Computed values

| Compound | Symmetry | System | Theory | Remark | Result | expt. |
|---|---|---|---|---|---|---|
| corundum-type Ga₂O₃ | - | under biaxial strain of +1% in the (101̄0) plane | GFN1-xTB (tight binding) | - | E_strain 1.009 meV/atom; ⟨σ∥⟩ (tension positive) 1.369 GPa | - |
| ZnCuY₄ | P4/mmm | - | HSE06 | - | density of states N(E) averaged over approximately EF ± 0.2 eV 0.703 states/eV per atom; Voigt–Reuss–Hill shear modulus 35.45 GPa; VRH Young's modulus 86.93 GPa; C11 104.4 GPa; C12 28.20 GPa; C13 31.19 GPa | - |
| Sn2PtSe6 | P-31m | -0.75% biaxial strain in the (0001) plane | r2SCAN+rVV10 | - | volume per atom 25.0 Å³/atom | - |
| CoAuBi3 | P21/m | - | r2SCAN | without LO-TO splitting | highest phonon wavenumber at q = 0 (without LO–TO splitting) 232 1/cm | - |
| Al₃PtWTi | Amm2 | - | PBEsol | - | ΔHf -0.48 eV/atom | - |
| ordered WGe₀.₅Si₁.₅ | P4/nmm | - | PET-OMAD-S (machine-learned potential) | - | C44 160.6 GPa; Poisson's ratio (Voigt–Reuss–Hill average) 0.192; longitudinal sound velocity vl (polycrystalline) 6.331 km/s; shear sound speed (polycrystalline) 3.909 km/s; elastic Debye temperature θD 535.7 K | - |
| rock-salt GaN | - | - | r2SCAN | - | shear sound speed (polycrystalline) 4.723 km/s; elastic Debye temperature θD 736.9 K | GaN (P63mc): transverse speed of sound 4.444 km/s (single crystal, average of measured single-crystal elastic constants), Debye temperature 600 K (298 K) |
| A15 AuTa₃ | Pm3̄n | under biaxial strain of +0.5% in the (001) plane | MACE-MPA-0 (machine-learned potential) | without LO-TO splitting | highest phonon wavenumber at q = 0 (without LO–TO splitting) 88 1/cm | - |
| ordered Sn₀.₁₂₅Ge₀.₂₅Si₀.₆₂₅ | Pmm2 | under biaxial strain of -3.6% in the (100) plane | WC | - | theoretical band gap Eg 0.00 eV | - |
| SiSe₂F₅ | C2/m | - | r2SCAN+D3(BJ) | - | density of states N(E) averaged over approximately EF ± 0.4 eV 0.124 states/eV per atom | - |
| GeZr₂S₃Se₃ | P3m1 | under biaxial strain of +0.75% in the (101̄0) plane | rVV10 | without LO-TO splitting | highest phonon wavenumber at q = 0 (without LO–TO splitting) 314 1/cm | - |
| AuNiTe | F4̄3m | - | HSE06 | - | volume per atom 18.8 Å³/atom | - |
| Zn₃LaSi | P4mm | - | PBEsol | - | bulk resistivity at room temperature 26.0 μΩ-cm | - |
| CuPtCaGe₂ | I4̄m2 | - | MS-PBEl | - | ΔHf -0.60 eV/atom | - |
| Al₂GaYN₄ | Pmm2 | - | r2SCAN+SOC | - | effective mass of electrons 0.57 mₑ | - |
| Pd | - | under biaxial strain of -1.6% in the (110) plane | HSE06 | - | theoretical band gap Eg 0.00 eV | unstrained Pd (Fm-3m): band gap 0 eV (a metal, no gap) |
| TlGeSbCl6 | P312 | - | PET-OMat-S (machine-learned potential) | - | frequency of the lowest Γ-point optical mode (negative values denote imaginary frequencies) -86.71 1/cm | - |
| SeOF₂ | P1 | - | rVV10 | without LO-TO splitting | highest phonon wavenumber at q = 0 (without LO–TO splitting) 931 1/cm | - |
| SnNb₂Ti | P4₂/mmc | - | BEEF-vdW | - | volume per atom 18.6 Å³/atom | - |
| ordered Rb₀.₅Cs₀.₅AgAuP | C2 | - | r2SCAN+D3(BJ)-ATM | doubtful | static εr 12.9 | - |
| cotunnite (PbCl2) | Pnma | at 8 GPa | PBEsol | - | Voigt–Reuss–Hill shear modulus 20.39 GPa; VRH Young's modulus 56.10 GPa; Poisson's ratio (Voigt–Reuss–Hill average) 0.376; longitudinal sound velocity vl (polycrystalline) 3.801 km/s; shear sound speed (polycrystalline) 1.696 km/s | PbCl2 (orthorhombic, Pnma) at ambient pressure: shear modulus 10.24 GPa (single crystal, 298 K, isotropic Hill average from single-crystal elastic constants, Brillouin scattering), Poisson's ratio 0.342 (single crystal, 298 K, isotropic Hill average from single-crystal elastic constants, Brillouin scattering), longitudinal speed of sound 2.698 km/s (single crystal, 298 K, isotropic Hill average from single-crystal elastic constants, Brillouin scattering), transverse speed of sound 1.323 km/s (298 K, isotropic Hill average from single-crystal constants, Brillouin scattering elastic constants) |
| SiSSe | Ima2 | +2% biaxial strain in (010), no Poisson relaxation | HSE06+D3 | without LO-TO splitting | highest phonon wavenumber at q = 0 (without LO–TO splitting) 591 1/cm | - |
| CaAg₄As₂ | R3̄m | - | PBEsol | - | density of states N(E) averaged over approximately EF ± 0.2 eV 0.124 states/eV per atom; Voigt–Reuss–Hill shear modulus 21.87 GPa; VRH Young's modulus 59.75 GPa; C11 140.6 GPa; C12 75.73 GPa; C13 43.42 GPa | - |
| Cu₂Ta₃ | I4/mmm | - | r2SCAN | doubtful | ħω_p,c 2.576 eV | - |